Task: estimate the HSE06 hybrid DFT result for Al substituting for Ge in Ba2FeGe2O7 (space group P-421m) (1 in 8).
Answer: computed widest gap in the density of states around E<sub>F</sub> 1.670 eV, computed gap between the highest occupied and lowest unoccupied levels 0.131 eV, cell spin magnetic moment 17 μ_B and maximum spin magnetic moment on a single atom 3.762 μ_B

Task: estimate the HSE06 hybrid DFT result for TlO<sub>4</sub>Br (space group No. 62).
Answer: computed widest gap in the density of states around E<sub>F</sub> 4.505 eV and computed gap between the highest occupied and lowest unoccupied levels 4.505 eV

Q: What does DFT (PBEsol) give for Se replacing P (site 3 of 6) in Ga<sub>3</sub>AlP<sub>3</sub>As (space group No. 25) (1 of 12 replaced)?
A: The computed widest gap in the density of states around E<sub>F</sub> is 0.830 eV and the computed gap between the highest occupied and lowest unoccupied levels is 0.000 eV.

Task: estimate the r2SCAN+rVV10 result for As replacing S (site 2 of 2) in Ag<sub>2</sub>In<sub>2</sub>S<sub>3</sub>Te (space group No. 5) (1 of 12 replaced) (remark: doubtful: the result may have an error that comes from the set-up or the analysis).
Answer: computed widest gap in the density of states around E<sub>F</sub> 0.261 eV and computed gap between the highest occupied and lowest unoccupied levels 0.261 eV

Q: What does HSEsol give for Sb replacing Ag in Ag<sub>3</sub>NO<sub>3</sub>Se (space group No. 161) (1 of 12 replaced)?
A: The computed widest gap in the density of states around E<sub>F</sub> is 1.057 eV and the computed gap between the highest occupied and lowest unoccupied levels is 1.034 eV.

Task: estimate the HSE06 hybrid DFT result for γ-Mg<sub>2</sub>GeO<sub>4</sub>.
Answer: computed widest gap in the density of states around E<sub>F</sub> 5.226 eV and computed gap between the highest occupied and lowest unoccupied levels 5.226 eV
As measured, Mg2GeO4 (spinel, Fd-3m) has an optical gap of 5.1 eV (film, spectroscopic ellipsometry).

Task: estimate the HSE06 hybrid DFT result for neutral Mo on the Hg site in HgMoO<sub>4</sub> (space group No. 15) (24 atoms/cell).
Answer: computed widest gap in the density of states around E<sub>F</sub> 1.403 eV, computed gap between the highest occupied and lowest unoccupied levels 0.000 eV, cell spin magnetic moment 2.001 μ_B and maximum spin magnetic moment on a single atom 2.398 μ_B

Task: estimate the HSE06 hybrid DFT result for neutral Zn on the Te site (next to 2 Cd and 2 Mg) in Mg<sub>2</sub>CdZnTe<sub>4</sub> (space group No. 25) (32 atoms/cell).
Answer: computed widest gap in the density of states around E<sub>F</sub> 1.402 eV and computed gap between the highest occupied and lowest unoccupied levels 1.402 eV

Q: What does HSE06 hybrid DFT give for MgGeP2 (space group I-42d)?
A: The computed widest gap in the density of states around E<sub>F</sub> is 2.149 eV and the computed gap between the highest occupied and lowest unoccupied levels is 2.149 eV.
Experimentally, MgGeP2 (sphalerite, F-43m) has a band gap of 2.0 eV.

Task: estimate the DFT (PBEsol) result for a neutral missing Hg atom in BeCdHgS<sub>3</sub> (space group No. 156) (24 atoms/cell).
Answer: computed widest gap in the density of states around E<sub>F</sub> 1.161 eV and computed gap between the highest occupied and lowest unoccupied levels 0.000 eV

Q: What does HSE06 hybrid DFT give for Al substituting for Cr in MgCoCrS4 (space group Imma) (1 in 4)?
A: The computed widest gap in the density of states around E<sub>F</sub> is 1.839 eV, the computed gap between the highest occupied and lowest unoccupied levels is 1.839 eV, the cell spin magnetic moment is 9 μ_B and the maximum spin magnetic moment on a single atom is 3.027 μ_B.

Q: What does mTASK give for Pt replacing Si in γ-Mg<sub>2</sub>SiO<sub>4</sub> (1 of 8 replaced)?
A: The computed widest gap in the density of states around E<sub>F</sub> is 3.410 eV and the computed gap between the highest occupied and lowest unoccupied levels is 0.000 eV.
As measured, undoped Mg2SiO4 (forsterite, Pnma) has a band gap of 8.7 eV (300 K, normal-incidence specular reflectance).

Q: What does r2SCANh give for Bi substituting for Ge in orthorhombic CuGeO3 (space group Pmma) (12.5% Bi) (remark: not the ground state; doubtful)?
A: The computed widest gap in the density of states around E<sub>F</sub> is 1.181 eV.
In experiments on undoped CuGeO3 (Pmma), the optical gap is 3.5 eV (roughly, at an unstated temperature, from the absorption edge).

Q: What does HSE06 hybrid DFT give for Se substituting for As (next to 2 Ga and 2 In) in InGa5P4As2 (space group Pm) (1 in 4) (remark: doubtful: the k-mesh, or the interpolation on it, may be too coarse)?
A: The computed widest gap in the density of states around E<sub>F</sub> is 1.615 eV.

Task: estimate the r2SCAN meta-GGA result for Mn replacing Ni in Ba<sub>3</sub>NiO<sub>4</sub> (space group No. 167) (1 of 4 replaced).
Answer: computed widest gap in the density of states around E<sub>F</sub> 0.690 eV and computed gap between the highest occupied and lowest unoccupied levels 0.690 eV

Task: estimate the N12-SX result for a neutral Cd self-interstitial in Cd<sub>4</sub>Zn<sub>2</sub>S<sub>3</sub>Te<sub>3</sub> (space group No. 156) (36 atoms/cell).
Answer: computed widest gap in the density of states around E<sub>F</sub> 0.844 eV and computed gap between the highest occupied and lowest unoccupied levels 0.844 eV

Q: What does DD-PBE0 give for TaIrO<sub>4</sub> (space group No. 12)?
A: The computed widest gap in the density of states around E<sub>F</sub> is 2.532 eV and the computed gap between the highest occupied and lowest unoccupied levels is 2.532 eV.

Q: What does r2SCAN meta-GGA give for La substituting for Sr in Sr2PdTeO6 (space group C2/m) (1 in 6)?
A: The computed widest gap in the density of states around E<sub>F</sub> is 1.528 eV and the computed gap between the highest occupied and lowest unoccupied levels is 0.000 eV.

Task: estimate the PBE0 result for Se replacing Si (site 2 of 2) in pseudowollastonite-type SrSiO<sub>3</sub> (1 of 6 replaced).
Answer: computed widest gap in the density of states around E<sub>F</sub> 4.750 eV and computed gap between the highest occupied and lowest unoccupied levels 4.750 eV

Task: estimate the optB86b-vdW result for ordered Mg<sub>0.5</sub>Cd<sub>0.5</sub>O (space group No. 59).
Answer: computed widest gap in the density of states around E<sub>F</sub> 1.182 eV and computed gap between the highest occupied and lowest unoccupied levels 1.182 eV

Q: What does r2SCAN+rVV10 give for In replacing Hf in 1T-HfSe<sub>2</sub> (space group No. 164) (25% In doping)?
A: The computed widest gap in the density of states around E<sub>F</sub> is 0.496 eV and the computed gap between the highest occupied and lowest unoccupied levels is 0.000 eV.
As measured, undoped HfSe2 (P-3m1) has a band gap of 1.1 eV.

Q: What does DFT-LDA give for I replacing S (site 4 of 4) in RbIn<sub>5</sub>S<sub>8</sub> (space group No. 12) (1 of 16 replaced)?
A: The computed widest gap in the density of states around E<sub>F</sub> is 0.977 eV and the computed gap between the highest occupied and lowest unoccupied levels is 0.000 eV.

Q: What does DFT (PBEsol) give for Zn substituting for B (site 2 of 2) in CaB4O7 (space group Pmn21) (1 in 16)?
A: The computed widest gap in the density of states around E<sub>F</sub> is 5.918 eV and the computed gap between the highest occupied and lowest unoccupied levels is 0.065 eV.

Task: estimate the DFT-LDA result for cristobalite-like GeSe2 (space group I-42d).
Answer: computed widest gap in the density of states around E<sub>F</sub> 1.255 eV and computed gap between the highest occupied and lowest unoccupied levels 1.255 eV
In experiments on GeSe2 (amorphous), the optical gap is 2.24 eV (298 K, approximate).

Q: What does HSE06 hybrid DFT give for As replacing Cu in CuBS<sub>2</sub> (space group No. 122) (10% As doping)?
A: The computed widest gap in the density of states around E<sub>F</sub> is 1.640 eV and the computed gap between the highest occupied and lowest unoccupied levels is 1.640 eV.
When undoped CuBS2 (I-42d) is measured, the band gap is 3.61 eV (powder, UV-Vis diffuse reflectance).

Task: estimate the HSE06 hybrid DFT result for F substituting for O (5-fold site) in Cs3ReO4 (space group Imm2) (1 in 16).
Answer: computed widest gap in the density of states around E<sub>F</sub> 2.817 eV, computed gap between the highest occupied and lowest unoccupied levels 2.817 eV, cell spin magnetic moment 1 μ_B and maximum spin magnetic moment on a single atom 0.442 μ_B

Task: estimate the HSE06 hybrid DFT result for Sc replacing Ca in CaCuF<sub>5</sub> (space group No. 15) (1 of 4 replaced) (remark: not the ground state).
Answer: computed widest gap in the density of states around E<sub>F</sub> 2.958 eV, computed gap between the highest occupied and lowest unoccupied levels 0.780 eV, cell spin magnetic moment 7 μ_B and maximum spin magnetic moment on a single atom 1.315 μ_B

Q: What does DFT (PBEsol) give for a neutral Rb-on-Au antisite (RbAu) in ordered Rb0.5K1.5AuP (space group Pm, no. 6) (simulation box of 32 atoms)?
A: The computed widest gap in the density of states around E<sub>F</sub> is 0.573 eV and the computed gap between the highest occupied and lowest unoccupied levels is 0.573 eV.

Task: estimate the HSE06 hybrid DFT result for ilmenite NiTiO<sub>3</sub> (remark: not the ground state).
Answer: computed widest gap in the density of states around E<sub>F</sub> 4.075 eV, computed gap between the highest occupied and lowest unoccupied levels 4.075 eV and maximum spin magnetic moment on a single atom 1.740 μ_B
Experiment gives it an ordered moment of 2.3 μB (for Ni, neutron diffraction).

Task: estimate the HSE06 hybrid DFT result for Li replacing Zn in CdZn<sub>2</sub>Te<sub>3</sub> (space group No. 8) (1 of 10 replaced).
Answer: computed widest gap in the density of states around E<sub>F</sub> 1.952 eV and computed gap between the highest occupied and lowest unoccupied levels 0.000 eV

Q: What does M08-SO give for Hg substituting for Cd in Na2CdSTe (space group P3m1) (1 in 9)?
A: The computed widest gap in the density of states around E<sub>F</sub> is 3.604 eV and the computed gap between the highest occupied and lowest unoccupied levels is 3.604 eV.

Q: What does r2SCAN meta-GGA give for Ca replacing Gd in Gd<sub>2</sub>Ti<sub>2</sub>O<sub>7</sub> pyrochlore (1 of 8 replaced)?
A: The computed widest gap in the density of states around E<sub>F</sub> is 3.126 eV and the computed gap between the highest occupied and lowest unoccupied levels is 0.000 eV.
Experimentally, undoped Gd2Ti2O7 (cubic pyrochlore, Fd-3m) has a band gap of 3.5 eV.